Compound & Symmetry & experimental value & Functional & Remark & Result \\
\hline
ZrGe2O6 & C2/c, #15 & - & G0W0 with the Bethe-Salpeter equation (from r²SCAN) & - & calculated optical gap E_opt from G_0W_0 plus the Bethe-Salpeter equation 6.15 eV; energy of the lowest-lying direct excitonic state at the G₀W₀+BSE level 6.16 eV; calculated exciton binding energy E_b accounted for in the optical band gap 0.84 eV \\
Ti3SnO8 & P2, #3 & - & G0W0 with the Bethe-Salpeter equation (from r²SCAN) & estimated for the indirect exciton, with the direct one at 3.94 eV & calculated optical gap E_opt from G_0W_0 plus the Bethe-Salpeter equation 3.73 eV \\
wolframite-type magnesium wolframate & - & band gap = 4.06 eV (wolframite, monoclinic) & G0W0 with the Bethe-Salpeter equation (from r²SCAN) & - & calculated optical gap E_opt from G_0W_0 plus the Bethe-Salpeter equation 4.32 eV; energy of the lowest-lying direct excitonic state at the G₀W₀+BSE level 4.35 eV; calculated exciton binding energy E_b accounted for in the optical band gap 1.08 eV \\
BaLa2MgO5 & I4/mcm & - & G0W0 with the Bethe-Salpeter equation (from r²SCAN) & - & calculated optical gap E_opt from G_0W_0 plus the Bethe-Salpeter equation 5.30 eV; energy of the lowest-lying direct excitonic state at the G₀W₀+BSE level 5.31 eV; calculated exciton binding energy E_b accounted for in the optical band gap 0.52 eV \\
orthorhombic silver indium disulfide & - & band gap = 1.98 eV (300 K, polarized electroreflectance) & G0W0 with the Wannier-Mott model (from r²SCAN) & with the binding by the Wannier-Mott model & calculated optical gap E_opt from G_0W_0 plus the Bethe-Salpeter equation 1.63 eV; energy of the lowest-lying direct excitonic state at the G₀W₀+BSE level 1.63 eV \\
CdI2-type silicon(IV) sulfide & - & - & G0W0 with the Bethe-Salpeter equation (from r²SCAN) & estimated for the indirect exciton, with the direct one at 3.11 eV & calculated optical gap E_opt from G_0W_0 plus the Bethe-Salpeter equation 2.47 eV \\
Sc4Ti3O12 & P-1, #2 & - & G0W0 with the Bethe-Salpeter equation (from r²SCAN) & - & calculated optical gap E_opt from G_0W_0 plus the Bethe-Salpeter equation 4.06 eV; energy of the lowest-lying direct excitonic state at the G₀W₀+BSE level 4.10 eV; calculated exciton binding energy E_b accounted for in the optical band gap 0.70 eV \\
ZnBeO2 & I-42d, #122 & - & G0W0 with the Bethe-Salpeter equation (from r²SCAN) & - & calculated optical gap E_opt from G_0W_0 plus the Bethe-Salpeter equation 5.12 eV; energy of the lowest-lying direct excitonic state at the G₀W₀+BSE level 5.12 eV; calculated exciton binding energy E_b accounted for in the optical band gap 0.36 eV \\